DFT results

monoclinic CaMn2NaO12Y2Zr2 in Cc, No. 9; HSE06; calculated least direct gap 1.66 eV
monoclinic SSb2Se3Sn in P2_1/m, No. 11; r2SCAN+rVV10; calculated least direct gap 0.78 eV
triclinic CoF6Sb in P-1, No. 2; r2SCAN+U+rVV10; calculated least direct gap 3.89 eV
rhombohedral Lu2O3 in R-3c, No. 167, spin polarization neglected; HSE06; calculated least direct gap 5.86 eV; density 9.63 g/cm³ [observed: Lu2O3 (cubic, Ia-3): band gap 5.8 eV; Lu2O3 (phase not stated): density 9.42 g/cm³ (cubic)]
monoclinic Ge2NbO6 in C2/m, No. 12; r2SCAN; calculated least direct gap 0.82 eV
rhombohedral O6ScY3 in R3, No. 146; HSE06; calculated least direct gap 6.26 eV
RaHfO3 in Pm-3m; HSE06; calculated least direct gap 5.25 eV; calculated band gap with spin-orbit coupling 5.01 eV
tetragonal Na2Si4Sr in I-42m, No. 121; HSE06; calculated least direct gap 1.61 eV; calculated band gap with spin-orbit coupling 1.61 eV
triclinic BaSe4V in P-1, No. 2; r2SCAN; calculated least direct gap 1.23 eV
hexagonal La2O3 in P-3m1; r2SCAN; calculated least direct gap 4.35 eV [observed: La2O3 (C-form, Ia-3): optical gap 5.6 eV (film, onset of strong absorption, UV absorption edge)]
Cu2FeGaS4 in I-42m; HSEsol; calculated least direct gap 1.38 eV; calculated band gap with spin-orbit coupling 1.29 eV; density 4.34 g/cm³; energy above competing phases 27 meV/atom
orthorhombic LaN5TiZr2 in Pnma, No. 62; r2SCAN; calculated least direct gap 0.92 eV
trigonal Cd2O3Sr in P-3m1, No. 164; HSE06; calculated least direct gap 2.26 eV
orthorhombic Ac2O4Ra in Cmcm, No. 63; HSE06; calculated least direct gap 4.12 eV; density 8.65 g/cm³; energy above competing phases 45 meV/atom
rhombohedral MoO6VY2 in R3, No. 146; r2SCAN+U; calculated least direct gap 1.61 eV
tetragonal BeCu2SiTe4 in I-42m, No. 121; HSE06; calculated least direct gap 1.06 eV
rhombohedral HfLaO6Sb in R-3m, No. 166; r2SCAN+rVV10; calculated least direct gap 3.97 eV
tetragonal O4ThV in I4_1/amd, No. 141; HSE06; calculated least direct gap 2.56 eV
YScF6 in Pmn21; r2SCAN; calculated least direct gap 6.63 eV
monoclinic Bi2Ca2O2Se3 in C2/m, No. 12; r2SCAN; calculated least direct gap 1.41 eV
Li2CaPaF8 in I-4; HSE06; calculated least direct gap 3.36 eV
cubic Ag6O9Se2 in Fm-3m, No. 225; HSE06; calculated least direct gap 1.31 eV; density 6.06 g/cm³; energy above competing phases 40 meV/atom
tetragonal ordered Ba0.5Ca0.5Cl2F8 in I-4, No. 82; HSE06; calculated least direct gap 5.29 eV
monoclinic BeC2N2S2 in C2, No. 5; r2SCAN+rVV10; calculated least direct gap 2.63 eV
MnBr2 in R-3; r2SCAN+U+rVV10; calculated least direct gap 3.50 eV [observed: MnBr2 (P-3m1): band gap 5.1 eV (film, 2 layers, 1.7 K, scanning tunnelling spectroscopy)]
monoclinic GaPdS3 in C2/m, No. 12; r2SCAN+rVV10; calculated least direct gap 1.51 eV
2H-CuInO2 in P63/mmc; r2SCAN+U+rVV10; calculated least direct gap 1.66 eV
rhombohedral B2BeN2 in R-3m, No. 166; r2SCAN; calculated least direct gap 5.58 eV
hexagonal Ga2K5NO8 in P-62c, No. 190; HSE06; calculated least direct gap 2.82 eV; calculated band gap with spin-orbit coupling 2.77 eV
orthorhombic CFeO4Tl in Pbcm, No. 57; r2SCAN+U; calculated least direct gap 2.93 eV
monoclinic C2Ca-II; HSE06; calculated least direct gap 3.95 eV
tetragonal Bi2Mg8Te5 in I-4m2, No. 119; HSE06; calculated least direct gap 1.53 eV